First-principles data

According to r2SCAN+rVV10, NaSr₂Zr₄Zn₁₂ (space group R3m) has a cell volume per atom of 20.8 Å³ per atom.
At the r²SCAN level, Fe2TiSi (space group Fm-3m) shows a mass per unit volume of 6.93 g/cm3, an energy above the convex hull of competing phases of -37 meV per atom and an energy of cohesion of 5.20 eV atom⁻¹.
At the the study of adsorption in HSE06 (starting from r2SCAN's structures) level, Mn₂TiO₅(001) surface (space group Cmcm) (slab: large) shows an E_ads of OH (HSE06) of 1.56 eV.
At the HSE06 level, Na₃Bi₂O₆ (space group P2/c) shows a calculated bandgap energy of 1.09 eV.
According to r²SCAN, Fe₇Co₈Te₂ (space group P4mm) (remark: the magnetic order is undecided) has a total magnetic moment per atom of 0.00 μ_B/atom.
According to r²SCAN, NiTi₄O₁₀ (space group I4₁/a) has a calculated bandgap energy of 1.21 eV.
According to r2SCAN+rVV10, BaGe₆ (space group R-3m) (remark: with most of the surface rearranged) has a surface energy weighted by Wulff facet area fractions of 0.85 J m-2, a surface area fraction of the dominant form on the equilibrium crystal shape of 39 %, a flatness of the crystal's equilibrium form of 1, a crystal elongation from the Wulff construction of 1.12, a sphericity Ψ of the equilibrium particle shape of 0.96 and an E_form (5 nm NP) of -0.037 eV atom⁻¹.
At the r²SCAN level, W4Co15 (space group P63/m) shows a cell volume per atom of 11.4 Å³ per atom.
According to HSE06, NaTl₂NbO₄ (space group Pmn2₁) has a total magnetic moment per atom of 0.00 μ_B/atom.
At the r²SCAN level, CsAlSi₂As₄ (space group P2) shows a total magnetic moment per atom of 0.00 μ_B/atom.
According to HSE06, SrBe₂SiO₅ (space group P31c) has a calculated bandgap energy of 6.52 eV.
At the r2SCAN+rVV10 level, LiZnGaAs₂(201) surface (space group P-4m2) shows a specific surface energy of 0.78 J m-2.
At the r²SCAN level, C15 ZrMo₂ shows a cell volume per atom of 18.2 Å³ per atom. As measured, ZrMo2 (Fd-3m) has a volume of 17.92 Å³/atom (diffraction).
According to r2SCAN+rVV10, BAsO₃(0001) surface (space group P-3) has a specific surface energy of 0.12 J m-2.
At the r²SCAN level, zinc selenite (ZnSeO₃) (space group Pbca) shows a modulus of rigidity of 27 GPa and a tensile modulus of 69 GPa.
At the r2SCAN+rVV10 level, KLaHf₂S₆ (space group Pmc2₁) shows a cell volume per atom of 23.1 Å³ per atom.
At the r²SCAN level, hexagonal yttrium orthoaluminate (space group P6₃/mmc) shows a cell volume per atom of 11.8 Å³ per atom. In experiments on YAlO3 (P63/mmc), the volume is 12.34 Å³/atom (diffraction).
At the r2SCAN+rVV10 level, YAl₃I₁₂ (space group R3c) shows a mass per unit volume of 4.37 g/cm3, an energy above the convex hull of competing phases of 77 meV per atom and an energy of cohesion of 2.94 eV atom⁻¹.
According to r²SCAN, Ga3AlN4 (space group P-43m) has an incompressibility of 200 GPa.
At the r2SCAN+rVV10 level, TaV₃Se₈ (space group P-6m2) (remark: the magnetic order is undecided) shows a total magnetic moment per atom of 0.14 μ_B/atom.
At the the study of a defect (r2SCAN, against HSE06's band edges) level, Ca on Nd's site in BaNd2Ir2H12Te (space group C2/m) shows an E_f(defect) at EF = (EV + EC)/2 for the most favorable chemical potentials of 0.84 eV.
According to QSGW with the vertex, Ba2As2O7 (space group C2/c) has an Eg (QSGW with vertex corrections) of 7.87 eV and a smallest direct gap in vertex-corrected quasiparticle self-consistent GW of 8.03 eV.
At the r²SCAN level, KTi₃Mo₁₀S₂₆ (space group Pm) shows a modulus of rigidity of 16 GPa and a tensile modulus of 39 GPa.
According to r²SCAN, olivine-type LiScSiO₄ has an incompressibility of 113 GPa. As measured, it has a bulk modulus of 118 GPa (olivine, single crystal, 300 K, isothermal, K' fixed at 4, high-pressure X-ray diffraction).
At the r2SCAN+rVV10 level, CsAgPt₃Se₄(0001) surface (space group P6/mmm) shows a specific surface energy of 0.24 J m-2.
At the r²SCAN level, He in an interstitial position in NaSc₃Ga₄Hf₂N₁₀ (space group P3m1) shows an Eb of one added He atom of -1.31 eV, a volume occupied by a single inserted He atom of 6.3 Å^3 and a change in total magnetic moment of the cell on adding one He atom of 0.00 Bohr magnetons.
At the HSE06 with independent particles, at long wavelengths level, corundum-type Mg₄Ta₂O₉ (wavelength: 653) shows a static refractive index (HSE06, independent-particle approximation) of 1.87 and a static birefringence Δn (HSE06, IPA) of 0.051.
At the HSE06 level, emplectite BiCuS₂ shows a calculated bandgap energy of 1.31 eV. In the lab, it shows a band gap of 1.65 eV (approximate value).
According to r2SCAN+rVV10, SiSe2 (space group I-42d) has a cell volume per atom of 25.6 Å³ per atom. In experiments on SiSe2 (Ibam), the volume is 28.28 Å³/atom (diffraction).
At the r²SCAN level, TaW₂MoTcO₁₅ (space group P-1) shows a crystal elongation from the Wulff construction of 1.19 and a surface area fraction of the dominant form on the equilibrium crystal shape of 85 %.
According to r²SCAN, ThAl₄C₄ (space group P4/n) has a cell volume per atom of 12.5 Å³ per atom.
At the r²SCAN level, SrNd₂Ga₂O₇(11-1) surface (space group P2₁/c) shows a specific surface energy of 0.98 J m-2.